Calculated properties

Crystal; Symmetry; System; Method; Result; measured
nickel monosilicide (NiSi); Pmmn; -; PBE; "length of lattice vector a 3.022 Å; b 3.292 Å; c-axis lattice parameter 4.718 Å; ρ 6.141 g/cc; average nearest-neighbour interatomic distance 2.357 Å; minimum interatomic distance 2.357 Å"; "a = 3.027 Å (powder XRD, on the paper's own axes); NiSi (B31 (MnP type), Pnma): density = 5.86 g/cm³"
Au₅Pt₆Zn; P6̄m2; -; PBEsol; "length of lattice vector a 2.784 Å; c-axis lattice parameter 27.99 Å"; -
Mo₂Se₈TaW; Pmm2; -; PBE+D3(BJ); "length of lattice vector a 3.317 Å; b 12.63 Å; c-axis lattice parameter 5.754 Å"; -
Be2Zn6S6TeSe; Pm; -; PBEsol; "length of lattice vector a 6.558 Å; b 3.790 Å; c-axis lattice parameter 12.65 Å"; -
Hf₃N₅Zr₂; C2/m; point defect O(N) (site 3 of 3), 6.67% O; PBEsol; "length of lattice vector a 10.64 Å; b 3.194 Å; c-axis lattice parameter 7.814 Å; mean distance between the dopant and its 6 nearest neighbours 2.327 Å; change in average atomic volume 0.089 %"; -
CdO₂Zn; P3m1; point defect In(Zn), 1 in 9; PBEsol; "length of lattice vector a 3.392 Å; c-axis lattice parameter 5.650 Å; mean distance between the dopant and its 4 nearest neighbours 2.100 Å; change in average atomic volume 1.958 %"; -
L10 FeNi; P4/mmm; -; PBEsol; "length of lattice vector a 2.474 Å; c-axis lattice parameter 3.526 Å"; a = 2.533, c = 3.582 Å (tetrataenite, tetraauricupride type, primitive tetragonal cell, Z=1)
C₈Si₇Sn; R3m; point defect B(C) (site 7 of 8), 12.5% B; r2SCAN; "length of lattice vector a 3.150 Å; c-axis lattice parameter 63.10 Å; mean distance between the dopant and its 4 nearest neighbours 2.018 Å; change in average atomic volume 2.672 %"; -